* RbC2N2I3 [Pmmn]: r²SCAN (remark: doubtful: it includes the strain energy of another functional's geometry) formation enthalpy -0.1 eV atom⁻¹
* Ti4In3 [P6/mmm]: GGA-PBEsol (remark: without LO-TO splitting) highest optical phonon frequency at Γ 276 cm⁻¹
* ZnTe [P42/mnm]: PBEsol0 average volume per atom 29 A^3/atom [experiment: ZnTe (F-43m): volume = 28.08 Å³/atom (diffraction)]
* B5P3AsSb [R3m], under +1.8% shear between [1-100] and [0001]: GGA-PBEsol (remark: without LO-TO splitting) highest optical phonon frequency at Γ 803 cm⁻¹
* AgCu4Sr [F-43m]: WC N(E) within ~0.2 eV of E_F 0.579 states/eV per atom
* AlIrF6 [R-3]: PET-OMat-S (machine-learned potential) C44 65.79 GPa, Voigt-Reuss-Hill Poisson ratio ν_VRH 0.146, polycrystalline P-wave velocity 3.989 km/s, polycrystalline transverse sound velocity 2.567 km/s, θ_D^el 366.0 K
* GaInLi2O4 [I-4]: DFT-LDA (remark: doubtful: it includes the strain energy of another functional's geometry) formation enthalpy -2.0 eV atom⁻¹
* Ba4Ge3O10 [I4/mmm]: HSE theoretical lowest direct bandgap 2.301 eV
* PtW [Pmma]: HSE formation enthalpy -0.3 eV atom⁻¹
* GaNaTe2 [I-42d]: TPSSh average volume per atom 34 A^3/atom
* Ba6Se3TeS2 [C2/m], biaxially strained by -2% in the (001) plane: r²SCAN lowest q = 0 optical phonon frequency ν_opt (minus sign if imaginary) 49.81 cm⁻¹, direction-averaged optical dielectric constant 4.828, directionally averaged long-wavelength refractive index 2.197
* Nb5TiSb2 [P-4m2]: MACE-MPA-0 (machine-learned potential) average volume per atom 19 A^3/atom
* ScZr3N [Pm-3m]: GGA-PBEsol N(E) within ~0.2 eV of E_F 0.922 states/eV per atom, Voigt–Reuss–Hill shear modulus 69.87 GPa, VRH Young's modulus 178.4 GPa, C11 212.3 GPa, C12 93.88 GPa, C44 78.04 GPa
* NbScSr2O6 [Fm-3m]: r2SCAN+D3(BJ)-ATM theoretical lowest direct bandgap 3.286 eV
* PtCoSi [F-43m], lattice parameters set to IrPtSi values: r²SCAN net magnetic moment μ 0.1 Bohr magnetons per atom
* Cu2LiSi [Fm-3m]: GGA-PBEsol a 5.687 Å, volumetric mass density 5.854 g/cc, avg. NN distance r_NN 2.463 Å, distance from lithium to the closest atom in its first coordination shell 2.463 Å, maximum first-shell Li–neighbour separation r_max 2.463 Å [experiment: a = 5.776 Å (diffraction)]
* Al2InN3 [Imm2], biaxially strained by +1% in the (010) plane: vdW-DF-cx theoretical bandgap energy 1.7 eV
* C15 Ir2Y: r²SCAN lowest q = 0 optical phonon frequency ν_opt (minus sign if imaginary) 55.54 cm⁻¹
* HgCd2S2Se [Imm2]: PBEsol+U (remark: doubtful: the gap is so narrow that the bands may be inverted) reciprocal of the direction-averaged inverse hole effective mass 0.082 m₀
* ZnNiY2 [Fm-3m]: GGA-PBEsol average volume per atom 20 A^3/atom
* HgMgTe2 [Cm]: HSE average distance d_avg from Te to the 4 nearest atoms 2.820 Å
* CuRuMo2 [Fm-3m]: PET-OMat-S (machine-learned potential) (remark: doubtful: the cell is unstable against strain in DFT) C11 123.8 GPa, C12 267.8 GPa, C44 44.99 GPa
* Sc2InAlN4 [R3m], +2.25% biaxial strain in the (0001) plane: GGA-PBEsol E_strained − E_unstrained 15.65 meV per atom, mean in-plane stress (negative in compression) 10.19 GPa
* SnZn2Cs4Si [Amm2]: HSE theoretical bandgap energy 0.9 eV